Compound; Space group; Case; expt.; Functional; Mean atomic volume [A^3/atom]
Fr₃OBr; P6₃/mmc; -; -; PET-MAD-S 1.6+D3(BJ) (machine-learned potential); 40.0
Hf₂ZrN₂; R3m; -; -; r²SCAN; 14.2
B4 MgS; -; -; MgS (Fm-3m): volume 17.61 Å³/atom (diffraction); PBEsol; 22.5
Ag₃Sb; Pmmn; biaxially strained by +1.5% in the (010) plane; unstrained Ag3Sb (Pmmn): volume 19.03 Å³/atom (diffraction); HISS+SOC; 19.9
Nb₂Pt; I4/mcm; -; -; HISS+SOC; 17.4
Ga2PN; P4/mmm; -; -; r²SCAN+rVV10; 13.2
Sr₇CaAs₄; R3m; -; -; HSE06; 44.3
γ-Ge₃N₄; -; P = 2.5 GPa; -; MACE-MPA-0 (machine-learned potential); 10.2